Calculated properties

LDA run on cobalt(II) telluride (CoTe) (P63/mmc, no. 194) (remark: without LO-TO splitting) finished: maximum zone-center phonon frequency (no LO-TO splitting) = 252 1/cm
PBEsol run on Na2AuSn (F-43m, no. 216) finished: mass density = 7.157 g cm⁻³, mean nearest-neighbour (NN) spacing = 3.009 Å, a-axis lattice constant = 6.950 Å, average of the 8 shortest interatomic distances from the Na site = 3.009 Å
PET-OMAD-S (machine-learned potential) run on Al3As2Sb (I-4m2, no. 119) finished: bulk elastic modulus = 60 GPa
PBE run on TiAlRu2 (P4/mmm) finished: density of states within about 0.2 eV of the Fermi energy = 0.643 states/eV per atom, mean Fermi velocity ⟨vF⟩ = 3.776 10⁵ m/s
PBEsol run on magnesium oxide (MgO) finished: bulk elastic modulus = 161 GPa [observed: bulk modulus = 163 GPa (300 K, adiabatic)]
LDA run on RbLiO (P4/nmm, no. 129) finished: bulk elastic modulus = 28 GPa
PBEsol run on HfZrCN (P4/mmm, no. 123) finished: density of states within about 0.2 eV of the Fermi energy = 0.234 states/eV per atom, mean Fermi velocity ⟨vF⟩ = 8.521 10⁵ m/s, shear modulus (VRH average) = 193.6 GPa, E_VRH = 465.7 GPa, single-crystal elastic constant C11 = 508.5 GPa, single-crystal elastic constant C12 = 166.2 GPa
PET-OMAD-S (machine-learned potential) run on Ge5Si (I-4m2, no. 119) finished: atomic volume = 22.2 Å³/atom
PBEsol run on HfSiC2 (P3m1, no. 156), (0001) plane strained biaxially by -1.6% finished: relative change in the (0001) interplanar spacing = 1.695 %
SevenNet-l3i5 (machine-learned potential) run on CuWMoAl (F-43m, no. 216) finished: atomic volume = 14.8 Å³/atom
PBE+D4 run on aluminum nitride (AlN), +1% biaxial (0001) strain at constant perpendicular cell length finished: E(ε) − E(0) = 3.183 meV/atom, average of the two in-plane principal stresses (tension taken as positive) = 5.021 GPa
LDA run on barium monogermanide (BaGe) (Cmcm, no. 63), with the lattice vectors of BaSi finished: density of states within about 0.2 eV of the Fermi energy = 0.367 states/eV per atom, mean Fermi velocity ⟨vF⟩ = 3.783 10⁵ m/s
PBEsol run on HfTaVC2 (R3m, no. 160) finished: softest optical mode frequency at q = 0 (negative if unstable) = 84.98 1/cm, ρph(300 K) in the ab plane = 49.71 uOhm cm, phonon-limited electrical resistivity ρc at 300 K = 53.64 uOhm cm, mean free path of electrons at 300 K = 6.894 nm
PBEsol run on zinc blende ZnS, (001) plane strained biaxially by -1% finished: bulk elastic modulus = 83 GPa [observed: unstrained ZnS (cubic, F-43m): bulk modulus = 78 GPa (polycrystal, 293 K)]
PBEsol run on wurtzite mercury telluride finished: atomic volume = 34.6 Å³/atom [observed: HgTe (F-43m): volume = 34.01 Å³/atom (diffraction)]
r2SCAN run on NiAs-type VP (P63/mmc) (remark: doubtful) finished: mean Fermi velocity ⟨vF⟩ = 2.420 10⁵ m/s